First-principles data

| Compound | Space group | Functional | net magnetic moment μ [μB/atom] | expt. |
|---|---|---|---|---|
| Au$_8$Cu$_2$Mn | C2/m | r²SCAN | 0.40 | - |
| ilmenite NiTiO3 | R-3 | LDA+U | 0.40 | saturation moment per atom 0.446 μB (in a saturating field, 1.5 K, pulsed-field magnetisation) |
| TiWMoCo | Imm2 | SOGGA11 | 0.24 | - |
| CsIrO$_4$Rb$_2$ | I-4m2 | SCAN+rVV10 | 0.25 | - |